DFT results

HSE03 gives Cd<sub>2</sub>Mn<sub>2</sub>SeTe<sub>3</sub> [P3m1, #156] (in the unit cell of Cd<sub>2</sub>Zn<sub>2</sub>SeTe<sub>3</sub>) a net magnetization of 1.25 Bohr magnetons per atom. r2SCAN+rVV10 predicts that ZrTiFe<sub>4</sub> [F-43m, #216] (remark: doubtful) has a net magnetization of 1.15 Bohr magnetons per atom. WC predicts that VTi<sub>3</sub> [Fm-3m, #225] (remark: doubtful) has a net magnetization of 0.02 Bohr magnetons per atom. HSE06 gives SrCrF6 [P312] a net magnetization of 0.25 Bohr magnetons per atom. LDA+U gives Gd3Rb2TlS6 [C2/m] a net magnetization of 1.75 Bohr magnetons per atom. r2SCAN+SOC gives manganese aluminum [Pm-3m, #221] (-0.8% isotropic strain within the (110) plane) a net magnetization of 1.64 Bohr magnetons per atom. HISS predicts that MnHfBr<sub>6</sub> [R-3, #148] (in the unit cell of MnPtBr<sub>6</sub>) has a net magnetization of 0.00 Bohr magnetons per atom. HSE06 predicts that GdCuOSe [P4/nmm, #129] (+0.75% [100] uniaxial strain) has a net magnetization of 1.75 Bohr magnetons per atom. PBEsol+SOC gives HfCo<sub>2</sub>In [Fm-3m, #225] a net magnetization of 0.26 Bohr magnetons per atom. r2SCAN+rVV10 gives VS2 [R-3m] a net magnetization of 0.32 Bohr magnetons per atom. PBEsol predicts that NbFe2 [I4/mmm] has a net magnetization of 1.18 Bohr magnetons per atom. HSE06 gives Sc<sub>6</sub>Co<sub>3</sub>In<sub>2</sub>Ga [Cmmm, #65] a net magnetization of 0.30 Bohr magnetons per atom. PBEsol predicts that TiCoGe [P6<sub>3</sub>/mmc, #194] (in the unit cell of MnCoGe) has a net magnetization of 0.00 Bohr magnetons per atom. r2SCAN+rVV10 predicts that TaIrRhNi [Pmmm] (on the lattice of HfIrRhNi) has a net magnetization of 0.17 Bohr magnetons per atom. rMS-RPBEl predicts that MnGa4 [Im-3m] (+2% biaxial strain in the (111) plane) has a net magnetization of 0.00 Bohr magnetons per atom. SCAN predicts that FeCoNi<sub>2</sub> [P4/mmm, #123] (-1% isotropic strain within the (001) plane) has a net magnetization of 1.47 Bohr magnetons per atom. optB88-vdW gives TiWS<sub>2</sub>Te<sub>2</sub> [P-6m2, #187] a net magnetization of 0.03 Bohr magnetons per atom. PBEsol gives Sr3Fe2O5 [Immm] (at 6 GPa) a net magnetization of 0.48 Bohr magnetons per atom. PBEsol predicts that Cs2MnCl4Br2 [I4/mmm] has a net magnetization of 0.33 Bohr magnetons per atom. PBEsol predicts that Fe5Al4Si [P4/mmm] has a net magnetization of 0.25 Bohr magnetons per atom. PBEsol predicts that TaNiCo [P6<sub>3</sub>/mmc, #194] (in the unit cell of TaIrCo) has a net magnetization of 0.00 Bohr magnetons per atom. HSE06 predicts that antiperovskite ZnCo<sub>3</sub>N has a net magnetization of 0.79 Bohr magnetons per atom. LDA gives CsAuMnTe<sub>2</sub> [Cmme, #67] (in the unit cell of CsAuHgTe<sub>2</sub>) a net magnetization of 1.00 Bohr magnetons per atom. WC gives Fe3Ge [Fm-3m] a net magnetization of 1.52 Bohr magnetons per atom. Measurements on it find a saturation moment per atom of 1.323 μB (saturation magnetisation). PBEsol predicts that AgNi<sub>2</sub>VS<sub>4</sub> [P-42m, #111] (-1.2% [110] uniaxial strain) has a net magnetization of 0.20 Bohr magnetons per atom. optB88-vdW predicts that MnPdO<sub>4</sub> [P-1, #2] has a net magnetization of 0.00 Bohr magnetons per atom. LDA gives Pt<sub>10</sub>CuNi [Imm2, #44] a net magnetization of 0.11 Bohr magnetons per atom. HISS gives Rh<sub>3</sub>NiGa<sub>2</sub> [P-3m1, #164] (strained +1.5% in shear between [0001] and [11-20]) a net magnetization of 0.33 Bohr magnetons per atom. optB86b-vdW predicts that TiMo3S5Se3 [P3m1] (on the lattice of TiSn3S5Se3) has a net magnetization of 0.33 Bohr magnetons per atom. TASK gives FeRh2In [P4/mmm] (at 12 GPa) a net magnetization of 1.14 Bohr magnetons per atom. HSE06 predicts that FeSbS [Pmn2<sub>1</sub>, #31] has a net magnetization of 0.39 Bohr magnetons per atom. PBEsol predicts that XA-type Fe<sub>2</sub>CoSi (biaxially strained by +1.5% in the (001) plane, cell otherwise fixed) has a net magnetization of 1.23 Bohr magnetons per atom. In experiments on unstrained Fe2CoSi (F-43m), the saturation moment per atom is 1.22 μB (polycrystal, 5 K, SQUID magnetometry at 5 T).